Crystal & Space group & Case & expt. & Theory & Remark & Result \\
\hline
HfSeTe & P3m1 & nanosheet, layer count 1 & - & MACE-MPA-0 (machine-learned potential) & doubtful: it includes the strain energy of another functional's geometry & formation energy -1.10 eV per atom \\
MoSSe & Cm & neutral Se vacancy (site 2 of 3), 27-atom cell & MoSSe (P3m1): band gap = 1.96 eV (film, 1 layer, 13 K, scanning tunnelling spectroscopy) & GFN1-xTB (tight binding) & doubtful: it relaxed to a cell whose proportions differ from the given one's by over 8% & calculated widest gap near the Fermi level 0.664 eV; calculated gap between filled and empty levels 0.664 eV \\
6H-zinc(II) sulfide(10-10) & - & film thickness 10.9 Å & - & PBE+rVV10L & doubtful: it includes the strain energy of another functional's geometry & surface energy 0.92 J/m² \\
SrPb3S2Se2 & R-3m & substitutional K on the Sr site, substituted fraction x = 1/4 & - & GGA-PBEsol & - & substitution energy 2.52 eV \\
sodium tetraselenophosphate & P-421c & - & - & PET-OMAD-S (machine-learned potential) & - & elastic constant C44 9.00 GPa \\
wurtzite gallium(III) phosphide(11-20) & - & film thickness 5.7 Å & GaP (zinc-blende, F-43m): surface energy = 1.9 J/m² ((110) face) & GGA-PBEsol & - & surface energy 0.83 J/m² \\
LuGaO3 & R3c & - & - & PBE+D3(BJ) & - & electron effective mass 0.35 electron masses \\
ordered Sn0.5Si0.5O2(010) & P21/c & film thickness 9.1 Å & - & PBEsol+D3 & doubtful: it includes the strain energy of another functional's geometry & surface energy 1.52 J/m² \\